Within PET-MAD-S 1.6 (machine-learned potential), TlInAl2Po4 (P4/nbm) is found to have a mean atomic volume of 34.5 Å³ per atom.
monoclinic Cu$_3$Cd$_2$AsO$_6$ (C2/m) was studied in DFT (r2SCAN), where its mean atomic volume equals 13.0 Å³ per atom.
BaCaZnS3 (Cmcm) was studied in DFT (r2SCAN), where its mean atomic volume equals 24.7 Å³ per atom.
tetragonal Ti$_2$MnRu$_3$ (P4/mmm) was studied in DFT (PBEsol), where its mean atomic volume equals 13.7 Å³ per atom.
Within DFT (PBEsol), trigonal Nb$_2$WSi$_3$C$_6$ (P3m1) is found to have a mean atomic volume of 11.9 Å³ per atom.
Within DFT (r2SCAN), rhombohedral LiSc$_4$Ir$_2$ (R$\bar{3}$m) is found to have a mean atomic volume of 19.1 Å³ per atom.
rhombohedral PbTl$_2$MoWO$_8$ (R3m) was studied in PET-OMAD-S (machine-learned potential), where its mean atomic volume equals 17.4 Å³ per atom.
Within MACE-MPA-0 (machine-learned potential), orthorhombic Cu$_2$HgSiO$_4$ (Pmn2$_1$) (uniaxial [010] strain of -0.75%) is found to have a mean atomic volume of 12.6 Å³ per atom.
tetragonal ZnRhSi$_2$ (P4/nmm) (uniaxial [010] strain of +1.5%) was studied in DFT (LDA), where its mean atomic volume equals 14.1 Å³ per atom.
Ga3In3P2Sb4 (Cm) (+3% biaxial strain in the (001) plane) was studied in DFT (PBEsol), where its mean atomic volume equals 29.5 Å³ per atom.
Measurements on unstrained ScTe (P63/mmc) find a volume of 24.71 Å³/atom (293 K, diffraction). Within GAM, hexagonal scandium monotelluride (P6$_3$/mmc) ((0001) biaxial strain, ε = +2%) is found to have a mean atomic volume of 26.5 Å³ per atom.
As measured, unstrained C6HF5O (Cc) has a volume of 12.02 Å³/atom (292 K, diffraction). monoclinic C$_6$HF$_5$O (Cc) (uniaxial [100] strain of -2%) was studied in DFT (LDA), where its mean atomic volume equals 10.1 Å³ per atom.
rhombohedral lutetium sesquisulfide (R$\bar{3}$m) was studied in rev-vdW-DF2, where its mean atomic volume equals 24.8 Å³ per atom.
Within DFT (r2SCAN), hexagonal tricalcium dinitride (P6$_3$/mmc) is found to have a mean atomic volume of 19.1 Å³ per atom.
monoclinic Ta$_2$NbW$_2$Si$_4$ (C2/m) was studied in DFT (r2SCAN), where its mean atomic volume equals 15.7 Å³ per atom.
Zn2Hg2SSe3 (R3m) was studied in DFT (PBEsol), where its mean atomic volume equals 24.7 Å³ per atom.